Computed values

Compound & Symmetry & Case & Theory & Remark & Result & experiment \\
\hline
B$_3$N$_2$P & P6$_3$/mmc, no. 194 & - & GFN1-xTB (tight binding) & doubtful: it relaxed to a cell whose proportions differ from the given one's by over 8% & C$_{44}$ 3.56 GPa; ν$_H$ 0.351 & - \\
CaMoSe2Cl & I-4m2 & - & PET-OMat-S (machine-learned potential) & - & C$_{44}$ 6.41 GPa; ν$_H$ 0.390; longitudinal wave speed c$_L$ in a polycrystal 3.651 km/s; polycrystalline shear wave velocity 1.551 km/s; elastic Debye temperature θ$_D$ 173.2 K & - \\
rock-salt titanium nitride & - & - & DFT (LDA) & - & C$_{44}$ 178.9 GPa & C44 163 GPa (cubic) \\
InGa$_3$N$_3$As & P3m1, no. 156 & - & GFN1-xTB (tight binding) & - & C$_{44}$ 25.20 GPa; ν$_H$ 0.318; Vickers hardness (empirical model) 4.890 GPa; longitudinal wave speed c$_L$ in a polycrystal 4.651 km/s; polycrystalline shear wave velocity 2.401 km/s; elastic Debye temperature θ$_D$ 315.7 K & - \\
Lu$_4$RuAuAg$_2$ & R$\bar{3}$m, no. 166 & - & PET-OMAD-S (machine-learned potential) & - & C$_{44}$ 30.76 GPa & - \\
hcp rhenium & - & - & PET-OMat-S (machine-learned potential) & - & C$_{44}$ 140.9 GPa; ν$_H$ 0.313; longitudinal wave speed c$_L$ in a polycrystal 5.025 km/s; polycrystalline shear wave velocity 2.619 km/s; elastic Debye temperature θ$_D$ 353.5 K & C44 161 GPa (single crystal), Poisson's ratio 0.26 (hexagonal, polycrystal, derived from measured elastic moduli), longitudinal speed of sound 5.36 km/s (298 K), transverse speed of sound 2.93 km/s (hcp), Debye temperature 430 K (calorimetric, low-temperature limit) \\
Mg2TiGeO6 & R3 & - & MACE-MPA-0 (machine-learned potential) & - & C$_{44}$ 69.95 GPa; ν$_H$ 0.278; longitudinal wave speed c$_L$ in a polycrystal 7.932 km/s; polycrystalline shear wave velocity 4.401 km/s; elastic Debye temperature θ$_D$ 669.6 K & - \\
LiCdSn & P6$_3$/mmc, no. 194 & - & PET-OMAD-S (machine-learned potential) & - & C$_{44}$ 9.46 GPa; ν$_H$ 0.374; longitudinal wave speed c$_L$ in a polycrystal 3.425 km/s; polycrystalline shear wave velocity 1.535 km/s; elastic Debye temperature θ$_D$ 184.7 K & - \\
LiLaSb$_2$O$_7$ & I$\bar{4}$m2, no. 119 & - & MACE-MPA-0 (machine-learned potential) & - & C$_{44}$ 14.61 GPa; ν$_H$ 0.284; longitudinal wave speed c$_L$ in a polycrystal 4.588 km/s; polycrystalline shear wave velocity 2.520 km/s; elastic Debye temperature θ$_D$ 344.1 K & - \\
CuAlTi$_2$O$_6$ & R3, no. 146 & - & rigid-ion Morse (force field) & - & C$_{44}$ 54.54 GPa & - \\
InGa$_2$Bi$_3$ & P3m1, no. 156 & - & PET-MAD-S 1.6 (machine-learned potential) & - & C$_{44}$ 19.16 GPa; ν$_H$ 0.263; longitudinal wave speed c$_L$ in a polycrystal 3.087 km/s; polycrystalline shear wave velocity 1.751 km/s; elastic Debye temperature θ$_D$ 178.6 K & - \\
Pb$_3$GeSe$_4$ & P4/mmm, no. 123 & - & DFT (LDA) & - & C$_{44}$ 20.39 GPa; ν$_H$ 0.255; longitudinal wave speed c$_L$ in a polycrystal 3.643 km/s; polycrystalline shear wave velocity 2.091 km/s; elastic Debye temperature θ$_D$ 234.4 K & - \\
Ge3Si7 & R3m & - & MACE-MPA-0 (machine-learned potential) & - & C$_{44}$ 40.65 GPa; ν$_H$ 0.261; Vickers hardness (empirical model) 7.077 GPa; longitudinal wave speed c$_L$ in a polycrystal 6.690 km/s; polycrystalline shear wave velocity 3.803 km/s; elastic Debye temperature θ$_D$ 454.5 K & - \\
KTaS$_3$ & R3m, no. 160 & - & PET-OMAD-S (machine-learned potential) & doubtful & C$_{44}$ 61.02 GPa; ν$_H$ 0.275; longitudinal wave speed c$_L$ in a polycrystal 5.581 km/s; polycrystalline shear wave velocity 3.109 km/s; elastic Debye temperature θ$_D$ 366.8 K & - \\
PbSi4C5 & I-4 & - & SevenNet-l3i5 (machine-learned potential) & - & C$_{44}$ 152.3 GPa; ν$_H$ 0.244; longitudinal wave speed c$_L$ in a polycrystal 7.804 km/s; polycrystalline shear wave velocity 4.542 km/s; elastic Debye temperature θ$_D$ 660.9 K & - \\
VBr$_2$ (vanadium(II) bromide) & P$\bar{3}$m1, no. 164 & on the lattice of VI2 & PET-OMat-S+D3(BJ) (machine-learned potential) & - & C$_{44}$ 4.93 GPa; ν$_H$ 0.052 & - \\
PbAs$_2$O$_6$ & P$\bar{3}$1m, no. 162 & - & MACE-MPA-0 (machine-learned potential) & - & C$_{44}$ 39.18 GPa; ν$_H$ 0.284; longitudinal wave speed c$_L$ in a polycrystal 5.268 km/s; polycrystalline shear wave velocity 2.894 km/s; elastic Debye temperature θ$_D$ 405.1 K & - \\
RuCu & R$\bar{3}$m, no. 166 & - & MACE-MPA-0 (machine-learned potential) & - & C$_{44}$ 75.14 GPa; ν$_H$ 0.336; longitudinal wave speed c$_L$ in a polycrystal 5.515 km/s; polycrystalline shear wave velocity 2.744 km/s; elastic Debye temperature θ$_D$ 388.3 K & - \\
face-centered cubic platinum & - & - & DFT (LDA) & - & C$_{44}$ 85.65 GPa & C44 76.5 GPa (fcc) \\
ordered Cd$_{0.5}$Zn$_{0.5}$S & P3m1, no. 156 & - & PET-OMat-S+D3(BJ) (machine-learned potential) & - & C$_{44}$ 18.34 GPa; ν$_H$ 0.351; longitudinal wave speed c$_L$ in a polycrystal 4.555 km/s; polycrystalline shear wave velocity 2.185 km/s; elastic Debye temperature θ$_D$ 260.1 K & - \\
Bi$_2$SbS$_3$ & P3m1, no. 156 & - & DFT (LDA) & - & C$_{44}$ 35.00 GPa & - \\
δ-niobium nitride & - & - & DFT (PBEsol) & - & C$_{44}$ 83.05 GPa; ν$_H$ 0.311; longitudinal wave speed c$_L$ in a polycrystal 7.865 km/s; polycrystalline shear wave velocity 4.116 km/s; elastic Debye temperature θ$_D$ 624.0 K & C44 117 GPa (295 K, neutron scattering), Poisson's ratio 0.26 (sound velocity), Debye temperature 363 K (calorimetric, heat capacity); NbN (hexagonal epsilon-NbN, P63/mmc): longitudinal speed of sound 8.77 km/s (ceramic, 300 K, ultrasonic interferometry), transverse speed of sound 4.91 km/s (ceramic, 300 K, ultrasonic interferometry) \\
Zn$_5$HgTe$_6$ & P3m1, no. 156 & - & PET-OMat-S (machine-learned potential) & - & C$_{44}$ 16.10 GPa & - \\
B2 AgMg & Pm$\bar{3}$m, no. 221 & - & DFT (r2SCAN) & - & C$_{44}$ 55.01 GPa; ν$_H$ 0.302; longitudinal wave speed c$_L$ in a polycrystal 4.340 km/s; polycrystalline shear wave velocity 2.312 km/s; elastic Debye temperature θ$_D$ 293.6 K & C44 47.55 GPa (single crystal, 300 K, ultrasonic pulse-echo) \\